Ba5P5I3 (C2/m): theory against experiment

### Volume
| source | value | notes |
|---|---|---|
| r2SCAN+rVV10 | 35.11 Å³/atom | calculated |
| measured | 35.28 Å³/atom | diffraction |